{"formula": "MgSn2ZnO4", "sg": "Cmmm", "xc": "r2SCAN", "formation energy per atom [eV atom⁻¹]": -1.28}
{"formula": "Sc2In", "sg": "P63/mmc", "xc": "PET-MAD-S 1.6 (machine-learned potential)", "formation energy per atom [eV atom⁻¹]": -0.47}
{"formula": "Ba4HF3Cl4", "sg": "I-42m", "xc": "PBE+D3(BJ)", "remark": "doubtful: it includes the strain energy of another functional's geometry", "formation energy per atom [eV atom⁻¹]": -2.96}
{"formula": "HfTiS2Se2", "sg": "P2/m", "xc": "PBE+D3(BJ)", "formation energy per atom [eV atom⁻¹]": -1.36}
{"formula": "Mo4Se4TeS3", "case": "2D form", "xc": "SevenNet-l3i5 (machine-learned potential)", "formation energy per atom [eV atom⁻¹]": -0.59}
{"formula": "YSc5N6", "sg": "C2/m", "xc": "PBE", "formation energy per atom [eV atom⁻¹]": -1.83}
{"formula": "AlInO3", "sg": "R3c", "xc": "PBE+D3(BJ)", "remark": "doubtful: it includes the strain energy of another functional's geometry", "formation energy per atom [eV atom⁻¹]": -2.29}
{"formula": "HfSiO4", "sg": "Cmmm", "xc": "PBEsol", "formation energy per atom [eV atom⁻¹]": -2.95, "expt.": "HfSiO4 (I41/amd): formation enthalpy -2050 kJ/mol (powder, 298 K, drop solution calorimetry)"}
{"formula": "PtPdSi2", "sg": "Pmc21", "xc": "LDA", "formation energy per atom [eV atom⁻¹]": -0.69}
{"formula": "C15 ScAl2", "xc": "PET-OMAD-S (machine-learned potential)", "formation energy per atom [eV atom⁻¹]": -0.49, "expt.": "formation enthalpy -141.6 kJ/mol (reaction calorimetry)"}
{"formula": "IrPtCo2Ni4Si8", "sg": "Cm", "xc": "PW91", "formation energy per atom [eV atom⁻¹]": -0.53}
{"formula": "tetragonal Mn2As", "sg": "P4/nmm", "xc": "PBEsol", "remark": "doubtful: it includes the strain energy of another functional's geometry", "formation energy per atom [eV atom⁻¹]": -0.15}
{"formula": "KAgIn2Se2", "sg": "P-3m1", "xc": "SevenNet-0 (machine-learned potential)", "formation energy per atom [eV atom⁻¹]": -0.57}
{"formula": "TiGe2SiO8", "sg": "Pmmn", "xc": "SCAN", "remark": "doubtful: it includes the strain energy of another functional's geometry", "formation energy per atom [eV atom⁻¹]": -2.48}
{"formula": "BiVSe4", "sg": "P2/m", "xc": "LDA", "remark": "doubtful: it includes the strain energy of another functional's geometry", "formation energy per atom [eV atom⁻¹]": -0.38}
{"formula": "TiNbRu4Al2", "sg": "R-3m", "xc": "SevenNet-l3i5 (machine-learned potential)", "formation energy per atom [eV atom⁻¹]": -0.73}
{"formula": "Ir4Pt2NiPdSi8", "sg": "Cm", "xc": "PET-OMat-S (machine-learned potential)", "formation energy per atom [eV atom⁻¹]": -0.66}
{"formula": "CoPd3Si8", "sg": "Pmmm", "xc": "LAK", "remark": "doubtful: it includes the strain energy of another functional's geometry", "formation energy per atom [eV atom⁻¹]": 0.00}
{"formula": "Hf2N2O", "sg": "C2/c", "xc": "PBEsol", "formation energy per atom [eV atom⁻¹]": -2.30}
{"formula": "BaGe3", "sg": "P63/mmc", "xc": "PBEsol+D3(BJ)", "remark": "doubtful: it includes the strain energy of another functional's geometry", "formation energy per atom [eV atom⁻¹]": -0.48}
{"formula": "HfZr3CN3", "sg": "P3m1", "xc": "PBEsol", "formation energy per atom [eV atom⁻¹]": -1.63}
{"formula": "NiAu", "sg": "R-3m", "xc": "PBEsol", "remark": "doubtful: it includes the strain energy of another functional's geometry", "formation energy per atom [eV atom⁻¹]": 0.24}
{"formula": "Sc4In4AlGaN10", "sg": "Pm", "xc": "PBEsol", "formation energy per atom [eV atom⁻¹]": -0.84}
{"formula": "Na2ReI6", "sg": "R-3", "xc": "rev-vdW-DF2", "formation energy per atom [eV atom⁻¹]": -0.80}